According to LDA, Al4PSb3 (I-42m) has a lowest optical phonon at the zone centre (negative if imaginary) of 75.31 cm⁻¹. At the PBEsol level, rhombohedral KBrF2 (R-3m) shows a formation energy of -1.84 eV per atom. According to PBEsol, tetragonal Cu8Ru (I4/mmm) (6 GPa) (remark: without LO-TO splitting) has a highest zone-center phonon frequency of 257 cm⁻¹. At the r2SCAN level, monoclinic BiBa2Br (C2/m) shows a highest zone-centre vibration of the computed cell of 103.5 cm⁻¹. At the HSE06 level, PtAu3 (P4/mmm) shows a density of states within about 0.2 eV of the Fermi level of 0.311 states/eV per atom and a mean Fermi velocity of 9.985 10⁵ m/s. At the r2SCAN level, Ga4Te3Se3 (P1) (at 8 GPa) (remark: without LO-TO splitting) shows a highest zone-center phonon frequency of 299 cm⁻¹. At the PBEsol level, orthorhombic BaSi2 (Pnma) (+0.8% biaxial strain in the (010) plane) shows a lowest optical phonon at the zone centre (negative if imaginary) of 54.47 cm⁻¹. According to SG4, tetragonal PtSnO4 (I4_1md) has a mean electron effective mass of 0.44 electron masses. According to HSE06, tetragonal RbNaSe (P4/nmm) has a density of 2.976 g/cm³, a mean distance to the nearest neighbour of 2.958 Å, a lattice constant a of 5.010 Å, a lattice constant c of 8.334 Å and a mean distance from the Rb site to its 4 nearest neighbours of 3.345 Å. At the r2SCAN level, cubic Zn5Y (F-43m) shows a calculated band gap of 0.00 eV. In the lab, GaSe (P63/mmc) shows a band gap of 2.0 eV. According to GW (G0W0 from HSE06), β-GaSe has a calculated band gap of 2.31 eV. According to LDA, rhombohedral NbHfC2 (R-3m) (+2% equibiaxial strain in (11-20)) has a volume of 11.7 Å³ per atom. At the HSE06 level, trigonal Ca2SF2 (P-3m1) (shear strain of +4.5% between the [0001] and [1-100] directions) shows a lowest optical phonon at the zone centre (negative if imaginary) of 145.2 cm⁻¹. At the PBEsol level, monoclinic NbYO4 (P2/c) shows a bulk modulus of 161 GPa. At the HSE06 level, triclinic BiSb3Nb4O16 (P1) (remark: doubtful: the cell isn't fully relaxed) shows a formation energy of -2.12 eV per atom. According to HISS, rhombohedral NiCuSi4 (R-3m) (remark: without LO-TO splitting) has a highest zone-center phonon frequency of 367 cm⁻¹. According to MACE-MPA-0 (machine-learned potential), Ba2Cu3Se5 (Cmmm) (remark: without LO-TO splitting) has a highest zone-center phonon frequency of 248 cm⁻¹. According to AM05, tetragonal RhCoSi4 (I422) has a density of states within about 0.4 eV of the Fermi level of 0.344 states/eV per atom and a highest zone-centre vibration of the computed cell of 441.0 cm⁻¹. According to vdW-DF, monoclinic HgZnCd3Se4Te (Cm) has a calculated band gap of 0.43 eV. According to HSE06, Ca2Pt2Sn (Immm) has a formation energy of -1.00 eV per atom. At the r2SCAN level, cubic ZnMg7 (Fm-3m) shows a density of 2.284 g/cm³, a mean distance to the nearest neighbour of 3.116 Å, a lattice constant a of 8.815 Å and a mean distance from the Zn site to its 12 nearest neighbours of 3.116 Å. At the vdW-DF2 level, SrMg5 (P6/mmm) shows a bulk modulus of 28 GPa. At the SevenNet-0 (machine-learned potential) level, hexagonal Zn2Ir3La (P6/mmm) shows a formation energy of -0.39 eV per atom. According to HSE06, tetragonal Al4PNSb2 (P-4m2) has a formation energy of -0.29 eV per atom.